TASK run on NiAs2 (space group C2/c) finished: theoretical band-gap energy = 0.6 eV; vs observed: NiAs2 (β, rammelsbergite, marcasite type, Pnnm): band gap = 0.05 eV (ceramic, thermal gap, approximate, from data at 400-500 K, resistivity vs temperature)
PBEsol+SOC run on Fe3Al2Pb (space group P-6m2) finished: theoretical band-gap energy = 0.0 eV
LDA run on Au2NiIn (space group I4/mmm) finished: density of states N(E) averaged over approximately EF ± 0.2 eV = 0.477 states/eV per atom, ⟨vF⟩ = 7.885 10⁵ m/s
r2SCAN+D3(BJ) run on KHCl2 (space group R-3m) (remark: without LO-TO splitting) finished: highest phonon wavenumber at q = 0 (without LO–TO splitting) = 842 cm-1
HSE run on L12 Fe3Ga (space group Pm-3m), -2% biaxial strain in the (001) plane finished: average volume per atom = 13 Å3/atom; vs observed: unstrained Fe3Ga (Pm-3m): volume = 12.45 Å³/atom (diffraction)
HSE run on Zr3PtAl3Si2 (space group P-62m) (remark: without LO-TO splitting) finished: highest phonon wavenumber at q = 0 (without LO–TO splitting) = 374 cm-1
r²SCAN run on Ba2Bi2O5 (space group P2_1/c) finished: ⟨ε∞⟩ = 4.755, zero-frequency electronic refractive index (directional average) = 2.180
PET-OMAD-S (machine-learned potential) run on CdGaSbSe (space group R3m), -1% biaxial strain in the (0001) plane finished: total energy per atom referenced to zero strain = 1.625 meV/atom, mean in-plane stress σ∥ (positive = tensile) = -0.967 GPa
MACE-MPA-0 (machine-learned potential) run on Ba2Au4ZnGaIn2 (space group C222), -1% biaxial strain in the (001) plane finished: total energy per atom referenced to zero strain = 0.821 meV/atom, mean in-plane stress σ∥ (positive = tensile) = -0.513 GPa
SevenNet-0 (machine-learned potential) run on ScZrS (space group P4/nmm) finished: average volume per atom = 20 Å3/atom
r²SCAN run on Ruddlesden-Popper Ba2SnO4, +1% uniaxial strain along [110] (remark: without LO-TO splitting) finished: highest phonon wavenumber at q = 0 (without LO–TO splitting) = 593 cm-1
r²SCAN run on Rb2NaInF6 (space group I4/m) (remark: doubtful) finished: static dielectric constant ε0 = 7